indium metal (No. 194), (10-10) surface, 11.6 Å film by PBE (remark: doubtful: it includes the strain energy of another functional's geometry) → γ_surf 0.28 J/m² [expt.: In (I4/mmm): mean surface energy 0.63 J/m² (generally measured just below the melting point)]
CuPt-ordered GaInAs2, point defect Si_Ga, 1 in 7 by AM05 (remark: doubtful: it includes the strain energy of another functional's geometry) → substitutional energy 1.25 eV
rock-salt yttrium monoantimonide, point defect Ti_Y, 1 in 16 by PBEsol → substitutional energy 2.17 eV
HfZrO4 (Pc), (010) surface, 5.3 Å film by PBE → conduction band minimum below the vacuum level 3.27 eV
α-quartz GeO2 (P3121), (0001) surface, 13.3 Å film by r2SCAN+SOC → ionization energy 8.75 eV
LiGaS2 (P3m1), neutral Ga vacancy, 36-atom cell by PBEsol → average outward displacement of the defect's nearest neighbors -0.186 Å, largest host-atom relaxation distance 0.747 Å
ScYN2 (No. 123) by PET-OMat-S (machine-learned potential) → compression modulus 170 GPa
SnNaN (No. 186) by PBEsol → lattice parameter a 3.321 Å, length of lattice vector c 10.89 Å, density ρ 4.974 g/cm3, mean nearest-neighbour (NN) spacing 2.295 Å, minimum atomic pair distance r_min 2.199 Å [expt.: a = 3.331, c = 10.892 Å (220 K, diffraction)]
WNbS4, neutral point defect V_S (next to 1 Nb and 2 W) in a sheet, 36-atom cell by PBE → N(E) within ~0.4 eV of E_F 0.364 states/eV per atom
AlGaAsSb (No. 156), (11-20) surface, 6.3 Å film by HSEsol → ionization energy 5.53 eV
scheelite hafnium germanate, neutral point defect V_O, 24-atom cell by PBE → largest host-atom relaxation distance 0.320 Å
NiCoFe2 (No. 123), (110) surface, 8.1 Å film by LDA → magnetic moment per atom 1.90 μB/atom
orthorhombic divanadium pentoxide (No. 59) by PBE+D3(BJ) → theoretical smallest direct gap 2.115 eV [expt.: smallest direct gap 2.3 eV (powder, diffuse reflectance)]
NaCl-type hafnium(IV) carbide, (110) surface, 6.5 Å film by LDA → work function φ 3.62 eV [expt.: HfC (Fm-3m): work function 4.63 eV]
CaSO4 (F-43m) by PBEsol → theoretical E_g 5.48 eV
TaSnTe4 (P2/m), sheet, 1 layer by LDA (remark: doubtful) → N(E) within ~0.2 eV of E_F 0.347 states/eV per atom